Calculated properties

Formula; Symmetry; Method; Result; measured
ScGaF6; R-3; PET-MAD-S 1.6 (machine-learned potential); "second-order elastic constant C44 45.88 GPa; Poisson's ratio from the Hill-averaged bulk and shear moduli 0.033; polycrystalline longitudinal sound velocity 4.222 km/s; speed of sound (shear waves, polycrystal) 2.935 km/s; Debye temperature (elastic) 400.6 K"; -
tetragonal AuNiPd4; P4/mmm, no. 123; EAM (force field); "second-order elastic constant C44 65.38 GPa; Poisson's ratio from the Hill-averaged bulk and shear moduli 0.386; polycrystalline longitudinal sound velocity 4.238 km/s; speed of sound (shear waves, polycrystal) 1.829 km/s; Debye temperature (elastic) 251.7 K"; -
tetragonal niobium arsenide; I41md, no. 109; DFT-PBEsol; "second-order elastic constant C44 94.83 GPa; Poisson's ratio from the Hill-averaged bulk and shear moduli 0.269; polycrystalline longitudinal sound velocity 6.154 km/s; speed of sound (shear waves, polycrystal) 3.461 km/s; Debye temperature (elastic) 444.7 K"; Debye temperature 450 K (Weyl semimetal phase, single crystal, calorimetric, thermal relaxation calorimetry)
trigonal Au3RbS2; P-3m1, no. 164; SevenNet-0 (machine-learned potential); "second-order elastic constant C44 2.56 GPa; Poisson's ratio from the Hill-averaged bulk and shear moduli 0.401; polycrystalline longitudinal sound velocity 1.293 km/s; speed of sound (shear waves, polycrystal) 0.526 km/s; Debye temperature (elastic) 56.54 K"; -
tetragonal AlZn2AgSe4; I-42m, no. 121; PET-OMAD-S (machine-learned potential); "second-order elastic constant C44 32.46 GPa; Poisson's ratio from the Hill-averaged bulk and shear moduli 0.329; polycrystalline longitudinal sound velocity 4.230 km/s; speed of sound (shear waves, polycrystal) 2.135 km/s; Debye temperature (elastic) 249.8 K"; -
rhombohedral potassium azide; R-3m, no. 166; PET-OMAD-S (machine-learned potential); "second-order elastic constant C44 1.30 GPa; Poisson's ratio from the Hill-averaged bulk and shear moduli 0.395; polycrystalline longitudinal sound velocity 3.602 km/s; speed of sound (shear waves, polycrystal) 1.502 km/s; Debye temperature (elastic) 185.5 K"; -
tetragonal gold(III) phosphate; I-4, no. 82; PET-MAD-S 1.6 (machine-learned potential); "second-order elastic constant C44 36.08 GPa; Poisson's ratio from the Hill-averaged bulk and shear moduli 0.208; polycrystalline longitudinal sound velocity 4.513 km/s; speed of sound (shear waves, polycrystal) 2.739 km/s; Debye temperature (elastic) 389.6 K"; -
Zr4NiPd; P4/mmm; SevenNet-l3i5 (machine-learned potential); "second-order elastic constant C44 30.33 GPa; Poisson's ratio from the Hill-averaged bulk and shear moduli 0.401; polycrystalline longitudinal sound velocity 4.646 km/s; speed of sound (shear waves, polycrystal) 1.885 km/s; Debye temperature (elastic) 236.3 K"; -
Zr3Ti3Sn2Si; P-62m; PET-OMAD-S (machine-learned potential); "second-order elastic constant C44 81.47 GPa; Poisson's ratio from the Hill-averaged bulk and shear moduli 0.278; polycrystalline longitudinal sound velocity 5.296 km/s; speed of sound (shear waves, polycrystal) 2.936 km/s; Debye temperature (elastic) 362.8 K"; -
trigonal MgCa2Te3; P-3m1, no. 164; PET-OMAD-S (machine-learned potential); "second-order elastic constant C44 31.87 GPa; Poisson's ratio from the Hill-averaged bulk and shear moduli 0.239; polycrystalline longitudinal sound velocity 4.130 km/s; speed of sound (shear waves, polycrystal) 2.418 km/s; Debye temperature (elastic) 259.3 K"; -
trigonal Sc2Ti6O; P-3m1, no. 164; MACE-MPA-0 (machine-learned potential); "second-order elastic constant C44 52.11 GPa; Poisson's ratio from the Hill-averaged bulk and shear moduli 0.330; polycrystalline longitudinal sound velocity 6.145 km/s; speed of sound (shear waves, polycrystal) 3.098 km/s; Debye temperature (elastic) 403.3 K"; -
tetragonal AlAuPd2; P4/mmm, no. 123; PET-OMat-S (machine-learned potential); "second-order elastic constant C44 61.46 GPa; Poisson's ratio from the Hill-averaged bulk and shear moduli 0.356; polycrystalline longitudinal sound velocity 4.215 km/s; speed of sound (shear waves, polycrystal) 1.994 km/s; Debye temperature (elastic) 267.8 K"; -
rhombohedral RuLa2Te; R-3m, no. 166; DFT-PBEsol; "second-order elastic constant C44 34.12 GPa; Poisson's ratio from the Hill-averaged bulk and shear moduli 0.322; polycrystalline longitudinal sound velocity 3.674 km/s; speed of sound (shear waves, polycrystal) 1.885 km/s; Debye temperature (elastic) 205.1 K"; -
tetragonal CuYSi; P4/nmm, no. 129; PET-OMat-S (machine-learned potential); "second-order elastic constant C44 57.94 GPa; Poisson's ratio from the Hill-averaged bulk and shear moduli 0.244; polycrystalline longitudinal sound velocity 5.477 km/s; speed of sound (shear waves, polycrystal) 3.186 km/s; Debye temperature (elastic) 398.6 K"; -
TiZrMo2Si2; I4mm; MACE-MPA-0 (machine-learned potential); "second-order elastic constant C44 92.11 GPa; Poisson's ratio from the Hill-averaged bulk and shear moduli 0.368"; -
tetragonal ScSbS; P4/nmm, no. 129; SevenNet-0 (machine-learned potential); "second-order elastic constant C44 11.48 GPa; Poisson's ratio from the Hill-averaged bulk and shear moduli 0.349; polycrystalline longitudinal sound velocity 4.276 km/s; speed of sound (shear waves, polycrystal) 2.061 km/s; Debye temperature (elastic) 242.3 K"; -